How well do first-principles methods describe Mn5B2P (I4/mcm)?

Lattice constant c
- calculated, GGA-PBE: 10.28 Å
- experiment: 10.49 Å (powder)
- experiment: 10.475 Å (295 K, X-ray powder diffraction)

Lattice constant a
- calculated, GGA-PBE: 5.505 Å
- experiment: 5.54 Å (powder)
- experiment: 5.533 Å (295 K, X-ray powder diffraction)

Net moment
- calculated, r2SCAN meta-GGA: 1.315 μB/atom
- calculated, GGA-PBE: 1.005 μB/atom
- experiment: 0.6675 μB (saturation moment per atom, polycrystal, 5 K, SQUID magnetometry)